Calculated properties

r2SCAN+D4 predicts that CdMg2Te5Zn2 (I-4m2, no. 119) has a lowest zone-centre optic mode frequency (negative when imaginary) of 33.67 cm-1, a mean high-frequency relative permittivity of 6.469 and a direction-averaged n(0) of 2.543.
optB88-vdW predicts that Ge4Si3Sn (P3m1, no. 156) has a cell volume per atom of 24.1 Å3/atom.
DFT-PBEsol predicts that GaO4Rb2Sc (P2/m, no. 10) (lattice parameters set to K2GaScO4 values) (remark: without LO-TO splitting) has a highest phonon wavenumber at q = 0 (without LO–TO splitting) of 579 cm-1.
rVV10 predicts that SnZnSe2 (Pmmn) has a bulk elastic modulus of 29 GPa.
DFT-r2SCAN gives AsGaIn4Sb4 (R3m, no. 160) (at 3 gigapascals) a relative volume change of -5.439 %.
DFT-PBEsol gives Cd3Y2ZnZr2 (I4mm, no. 107) a N(E) within ~0.4 eV of E_F of 0.888 states/eV per atom, a shear modulus (VRH average) of 28.73 GPa, an aggregate Young's modulus Y (VRH) of 77.25 GPa, a highest Γ-point phonon frequency of the simulation cell of 187.6 cm-1, an alloy formation enthalpy from the P4/mmm parent compounds YZrZn2 and YZrCd2 of 14.74 meV per atom and a Poisson's ratio (Hill) of 0.344.
DFT-PBEsol gives CdSr (Pm-3m, no. 221) a bulk elastic modulus of 29 GPa.
DFT-HSE06 gives AlPt4Ti (Cmmm, no. 65) (+1% isotropic strain within the (001) plane) a lowest zone-centre optic mode frequency (negative when imaginary) of 59.01 cm-1.
PBEsol+DMFT gives HfRuSi2Ti (I-4m2, no. 119) a calculated band gap E_g of 0.00 eV.
DFT-PBEsol predicts that lead metastannate (PbSnO3) (C2/m, no. 12) has a calculated minimum direct band gap of 2.173 eV. In the lab, PbSnO3 (Fd-3m) shows a band gap of 2.8 eV (powder, UV-vis diffuse reflectance).
rVV10 predicts that Hf2Se6Ti (P-3m1, no. 164) (lattice parameters set to Hf2TiS6 values) (remark: without LO-TO splitting) has a highest phonon wavenumber at q = 0 (without LO–TO splitting) of 295 cm-1.
SevenNet-0 (machine-learned potential) gives Cu3Nb2Ni3Ru3Ta (P-1, no. 2) (remark: doubtful: it relaxed to a cell whose proportions differ from the given one's by over 8%) a shear modulus (VRH average) of 26.19 GPa, an aggregate Young's modulus Y (VRH) of 75.01 GPa, a highest Γ-point phonon frequency of the simulation cell of 211.0 cm-1, an alloy formation enthalpy from the Pmmm parent compounds NbRuNiCu and TaRuNiCu of -1.116 meV per atom, a Poisson's ratio (Hill) of 0.432 and a longitudinal sound velocity v_l (polycrystalline) of 4.603 km/s.
HSEsol gives NiPPd (P-62m, no. 189) a calculated band gap E_g of 0.00 eV.
DFT-HSE06 predicts that HfSnO4 (C2/c) has a calculated minimum direct band gap of 5.050 eV.
DFT-PBEsol gives Ba2SeH2 (P-3m1) an elastic Debye temperature θ_D of 228.1 K.
optPBE-vdW predicts that Bi2SSb2SeTe4 (Cm, no. 8) (uniaxial [001] strain of -2%) has a cell volume per atom of 32.6 Å3/atom.